DFT results

NbAgCo3Ni in R3m; DFT-HSE06; calculated band gap: 0.00 eV
CuInS2 in R3m; TM; calculated band gap: 0.00 eV; vs experiment: CuInS2 (chalcopyrite, I-42d): band gap = 1.53 eV (single crystal, 300 K, spectroscopic ellipsometry)
Hf4PtS6Se4 in P3m1; rVV10; calculated band gap: 0.38 eV
Sc2Mn2Ni3Ru in Fmmm; DFT-HSE06; calculated band gap: 0.00 eV
Cs2AsNO6 in Pmm2; DFT-HSE06; calculated band gap: 4.58 eV
Ca4N2HI in R-3m; r2SCAN+SOC; calculated band gap: 2.30 eV
Hf2MnFeRu4 in I4/mmm, lattice fixed to that of Ta2MnFeRu4; DFT-r2SCAN; calculated band gap: 0.00 eV
Li2LaYSe4 in P2/m; MGGAC; calculated band gap: 2.40 eV
Sr2HfS4 in I4/mmm; PBE0; calculated band gap: 1.98 eV
YAg2Al3 in P6/mmm; TPSS; calculated band gap: 0.00 eV
Rb2PdTe2 in Immm; r2SCANh; calculated band gap: 1.24 eV
Co3Ge in Pm-3m; HSE12s; calculated band gap: 0.00 eV
PbHg2ZnTe4 in Pmm2; optB86b-vdW (remark: doubtful: the gap is so narrow that the bands may be crossed or inverted); calculated band gap: 0.11 eV
SiSSe in C2/m; DFT (LDA); calculated band gap: 1.97 eV
TaSe2 in R-3m, +1% biaxial strain in the (0001) plane; optB88-vdW; calculated band gap: 0.00 eV; vs experiment: unstrained TaSe2 (P63/mmc): band gap = 0 eV (a metal, no gap)
Hf3SSe4Te in P3m1, +1% uniaxial strain along [11-20], other dimensions held; rVV10; calculated band gap: 0.00 eV
ZrNbNiSi3 in Amm2; DFT-HSE06; calculated band gap: 0.00 eV
HgF2 in P3m1; DFT-HSE06; calculated band gap: 2.38 eV
Mg2Cd3S5 in R3m, +1.5% biaxial strain in the (0001) plane, other dimensions held; MN15; calculated band gap: 3.94 eV
wurtzite AlP; DFT (LDA); calculated band gap: 1.79 eV; vs experiment: AlP (F-43m): band gap = 2.42 eV (298 K)
Ag4Pt2GaGe in P-6m2; r2SCAN-L; calculated band gap: 0.00 eV
CaHgO2 in R-3m, +4.5% axial strain along [11-20] at fixed cross-section; DFT-HSE06; calculated band gap: 3.79 eV
InSnSb in F-43m; DFT (LDA); calculated band gap: 0.00 eV
NaLi2AcP2 in P-3m1, (0001) plane strained biaxially by -4.5%, remaining dimensions unchanged; DFT-HSE06; calculated band gap: 1.24 eV